DFT results

At the DFT (PBEsol) level, InMg$_9$Si$_2$ in No. 123 (remark: without LO-TO splitting) shows a highest phonon wavenumber at q = 0 (without LO–TO splitting) of 285 1/cm. According to r2SCAN meta-GGA, InSSb in No. 11 has an average distance from the Sb site to its 3 nearest neighbors of 2.839 Å. According to DFT (PBEsol), Ni4SnSiO8 in F-43m (at 2 GPa) has a magnetization M of 0.57 μB per atom. According to GFN1-xTB (tight binding), Al3P2As in I-4m2 (remark: without LO-TO splitting) has a highest phonon wavenumber at q = 0 (without LO–TO splitting) of 406 1/cm. According to r2SCAN meta-GGA, GaAl4N2Sb3 in I-4m2 has a density ρ of 4.872 g cm⁻³, an average nearest-neighbor distance of 2.229 Å, a lattice constant a of 3.688 Å, a lattice constant c of 28.61 Å and an average distance from the Sb site to its 4 nearest neighbors of 2.630 Å. At the r2SCAN+D3(BJ) level, O$_6$SbYZn$_2$ in No. 146 (remark: without LO-TO splitting) shows a highest phonon wavenumber at q = 0 (without LO–TO splitting) of 711 1/cm. Experimentally, BCo (Pnma) has a volume of 7.86 Å³/atom (diffraction). At the rVV10 level, BCo in No. 62 shows a V/N of 7.8 Å³ per atom. At the HSE06 hybrid DFT level, IrNi in Pmmn (remark: without LO-TO splitting) shows a highest phonon wavenumber at q = 0 (without LO–TO splitting) of 257 1/cm. According to r2SCAN meta-GGA, FeGa$_2$Te$_4$ in No. 111 (-3.6% uniaxial strain along [001], other dimensions held) (remark: not the ground state; without LO-TO splitting) has a highest phonon wavenumber at q = 0 (without LO–TO splitting) of 231 1/cm. According to r2SCAN meta-GGA, PPdRu in No. 216 has an EPC constant λ of 0.201 and a conduction-electron mean free path at 300 K of 18.52 nm. At the DFT (PBEsol) level, BaMnSn in No. 129 shows a V/N of 28.9 Å³ per atom. According to HISS, MgTe$_2$Zn in No. 122 has a theoretical band gap E$_g$ of 3.11 eV. Experimentally, unstrained Cu2GeS3 (Cc) has a band gap of 1.59 eV (exciton photoluminescence). At the optB88-vdW level, monoclinic Cu$_2$GeS$_3$ (+1.6% uniaxial strain along [001], other dimensions held) shows a theoretical band gap E$_g$ of 0.18 eV. According to r2SCAN meta-GGA, Al$_2$Ga$_2$In$_3$Sb$_7$ in No. 160 (remark: doubtful: the gap is so narrow that the bands may be inverted) has a hole effective mass (harmonic mean over directions) of 0.064 m_0. According to DFT (PBEsol), B$_3$Cr in No. 166 has a B$_0$ of 267 GPa. According to SevenNet-0 (machine-learned potential), Sr3AsSb in Pmmn has a lowest ω$_{opt}$(Γ) (< 0 if imaginary) of 30.04 1/cm. At the DFT (PBEsol) level, V2GaC in P63/mmc shows an electronic density of states near the Fermi level (within about 0.2 eV) of 0.559 states/eV per atom and a relative total energy (R3m phase taken as zero) of -12.14 meV atom⁻¹. According to HSE06 hybrid DFT, Cd6S3SeTe2 in P3m1 has a V/N of 29.1 Å³ per atom. At the DFT (PBEsol) level, AlGa$_2$InS$_4$Se$_2$ in No. 1 (+0.8% uniaxial strain along [010]) shows a strain energy E$_s$ of 0.195 meV atom⁻¹ and a uniaxial tensile stress (negative in compression) of 0.340 GPa. According to LAK, CrRuVZr in No. 99 (on the lattice of TaZrCrRu) (remark: doubtful) has a magnetization M of 0.19 μB per atom. According to HSE06 hybrid DFT, Al$_3$NiTa$_2$ in No. 194 has a lowest ω$_{opt}$(Γ) (< 0 if imaginary) of 116.0 1/cm. At the DFT (PBEsol) level, orthorhombic AsZn (remark: without LO-TO splitting) shows a highest phonon wavenumber at q = 0 (without LO–TO splitting) of 252 1/cm. In the lab, unstrained CSi (2H, P63mc) shows a band gap of 3.33 eV (indirect). According to DD-r2SCANH, 10H-CSi in No. 156 (-0.5% biaxial strain in the (10-10) plane) has a theoretical band gap E$_g$ of 3.24 eV. According to r2SCAN meta-GGA, In$_2$P$_2$S$_2$SeTe$_5$ in No. 1 (-0.5% uniaxial strain along [010]) (remark: doubtful) has an average high-frequency dielectric constant of 8.164 and an orientationally averaged refractive index in the long-wavelength limit of 2.857.